Calculated properties

Experimentally, unstrained S (Fddd) has a volume of 25.76 Å³/atom (298 K, diffraction). PET-OMAD-S+D3(BJ) (machine-learned potential) predicts that S (space group P3221) (+1.5% biaxial strain in the (0001) plane) has a mean atomic volume of 21.4 A^3/atom.
DFT (PBEsol) gives Au2MgInSn (space group P-6m2) a mean atomic volume of 22.0 A^3/atom.
DFT-LDA gives orthorhombic Tl2Ga2SeTe3 (space group Fmm2) (uniaxially strained by +0.75% along [100]) a mean atomic volume of 28.1 A^3/atom.
PET-OMAD-S (machine-learned potential) predicts that HfZrNbN3 (space group P3m1) has a mean atomic volume of 11.2 A^3/atom.
CHGNet 0.3.0 (machine-learned potential) gives InAlSb2 (space group R3m) (-3% uniaxial strain along [0001]) a mean atomic volume of 33.1 A^3/atom.
MACE-MPA-0 (machine-learned potential) gives CuPt-ordered Ga2AsSb (space group R3m) a mean atomic volume of 26.8 A^3/atom.
DFT (r2SCAN) predicts that rhombohedral Al4NPSb2 (space group R3m) has a mean atomic volume of 22.0 A^3/atom.
DFT (PBEsol) gives tetragonal CoRu (space group P4/mmm) a mean atomic volume of 11.7 A^3/atom.